Calculated properties

We ran AM05 on TaB [Fm-3m, #225] and found that its cell volume per atom is 11.8 Å³ per atom. As measured, TaB (Cmcm) has a volume of 11.21 Å³/atom (diffraction).
When Ta2Na2Se3S [P3m1, #156] is calculated with PBEsol, the mass density is 7.314 g/cm³, the mean nearest-neighbour (NN) spacing is 2.637 angstrom, the cell parameter a is 3.462 angstrom, the lattice parameter c is 14.80 angstrom and the average distance from the Na site to its 6 nearest neighbors is 2.887 angstrom.
We ran PET-OMat-S (machine-learned potential) on Zn3Pt2Ce [P6/mmm, #191] and found that its Hill-averaged shear modulus GH is 38.10 GPa, its VRH Young's modulus is 102.0 GPa, its c11 is 139.6 GPa, its c12 is 70.96 GPa, its c13 is 87.64 GPa and its c33 is 190.7 GPa.
When C2HCl5 [Pnma, #62] (at a pressure of 0.5 GPa) is calculated with LDA, the theoretical lowest direct band-gap energy E_dir is 4.601 eV.
When SnHf2S5Se [P3m1, #156] is calculated with PET-OMat-S+D3(BJ) (machine-learned potential), the Hill-averaged shear modulus GH is 26.71 GPa, the VRH Young's modulus is 65.75 GPa, the c11 is 137.0 GPa, the c12 is 33.76 GPa, the c13 is 11.74 GPa and the c33 is 42.69 GPa.
We ran PET-OMat-S (machine-learned potential) on GaIn6N7 [R3, #146] and found that its cell volume per atom is 15.4 Å³ per atom.
We ran vdW-DF-cx on PbMg6O8 [Fm-3m, #225] and found that its cell volume per atom is 11.1 Å³ per atom.
We ran GW (G0W0@r²SCAN) on Cd8Mg2S6TeSe3 [Pm, #6] (at a pressure of 2 GPa) and found that its theoretical energy gap is 2.09 eV.
We ran HSE06 on NiMnTe2O8 [P-3m1, #164] (using the MnNiSe2O8 cell parameters) and found that its theoretical energy gap is 2.75 eV.
We ran DD-RSH-CAM on BiCaCs [P4/nmm, #129] (at a pressure of 3 GPa) and found that its theoretical energy gap is 2.26 eV.
When Ni7Mn [Fm-3m, #225] (at a pressure of 16 GPa) is calculated with PBEsol+SOC, the electronic DOS in a window of about ±0.2 eV centered on the Fermi energy is 1.292 states/eV per atom, the maximum site-projected spin moment is 2.985 μ_B and the highest atom-resolved orbital moment mL in absolute value is 0.059 μ_B.
We ran r²SCAN+D4 on Bi2Mg3S2Cl8 [C2/m, #12] and found that its me* is 0.99 m0.
We ran PET-OMat-S (machine-learned potential) on CdPb2SeTe2 [I4/mmm, #139] and found that its Hill-averaged shear modulus GH is 19.23 GPa, its VRH Young's modulus is 48.60 GPa, its c11 is 51.38 GPa, its c12 is 31.31 GPa, its c13 is 13.75 GPa and its c33 is 89.74 GPa.
When 6H hexagonal perovskite Ta2SrBa3O9 (at a pressure of 3 GPa) is calculated with PBEsol, the cell volume per atom is 15.8 Å³ per atom. Experiment gives Ta2SrBa3O9 (P63/m) at ambient pressure a volume of 16.35 Å³/atom (diffraction).
We ran PBEsol on CdH2F4 [Fddd, #70] and found that its cell volume per atom is 10.3 Å³ per atom.
When SnZn2SiSb4 [I-4, #82] is calculated with SCAN0, the theoretical lowest direct band-gap energy E_dir is 1.642 eV.
When GaZnTiMg [Pmmm, #47] is calculated with PBEsol, the electronic DOS in a window of about ±0.2 eV centered on the Fermi energy is 0.457 states/eV per atom, the avg. Fermi velocity vF is 4.333 10⁵ m/s, the Hill-averaged shear modulus GH is 61.84 GPa, the VRH Young's modulus is 152.1 GPa, the Voigt-Reuss-Hill Poisson ratio ν_VRH is 0.230 and the polycrystalline longitudinal sound velocity is 5.681 km s⁻¹.
We ran AM05 on HgPtF6 [R-3] and found that its cell volume per atom is 14.8 Å³ per atom.
We ran r2SCAN on Li2SiWO6 [R3] and found that its me* is 1.45 m0.
We ran PBEsol on Al2Co3Mn [P-3m1, #164] (uniaxially strained by +3% along [0001]) and found that its theoretical energy gap is 0.00 eV.
We ran PBEsol on AlZn2AgSc4 [C2/m, #12] (ordered R-3m structure) and found that its theoretical energy gap is 0.00 eV.
When ordered GaTe0.5S0.5 [P4/mmm, #123] (at a pressure of 4 GPa) is calculated with PBEsol, the cell volume per atom is 20.1 Å³ per atom.
When C6H18Cr2N12 [R-3, #148] (at a pressure of 2 GPa) is calculated with DD-RSH-CAM, the theoretical energy gap is 7.72 eV.
We ran PET-OMat-S (machine-learned potential) on Pt4TaLa2Si3 [P-4m2, #115] and found that its cell volume per atom is 19.2 Å³ per atom.
We ran LDA on AlYSi2 [P-3m1, #164] (remark: without LO-TO splitting) and found that its top zone-centre optical mode is 404 cm^-1.
We ran HSE06 on In2AuPt3Ce4 [Amm2, #38] and found that its theoretical energy gap is 0.00 eV.
When Ni2Pd3CoFe2 [R3m, #160] is calculated with r2SCAN, the magnetization M is 1.29 μB/atom.
When CuGePS [R3m, #160] is calculated with HSE06, the theoretical lowest direct band-gap energy E_dir is 0.651 eV.
When HfCuIr2Co2Al2 [P-4m2] is calculated with vdW-DF3-opt2, the electronic DOS in a window of about ±0.2 eV centered on the Fermi energy is 0.366 states/eV per atom.
We ran r²SCAN+D3(BJ) on ScBr2I [C2/m, #12] (+1.2% isotropic strain within the (001) plane) and found that its me* is 1.35 m0.
We ran HSE06+D3(BJ) on C4Cl4S3 [P-1, #2] and found that its theoretical lowest direct band-gap energy E_dir is 3.170 eV and its harmonic average of the effective mass of holes over crystal directions is 3.872 m0.
We ran MS-PBEl on CoIrHfSc [F-43m, #216] (biaxially strained by +2% in the (110) plane, cell otherwise fixed) and found that its electronic DOS in a window of about ±0.2 eV centered on the Fermi energy is 0.336 states/eV per atom, its avg. Fermi velocity vF is 4.862 10⁵ m/s, its spin polarization P close to the Fermi level is 62.07 % and its maximum site-projected spin moment is 1.446 μ_B.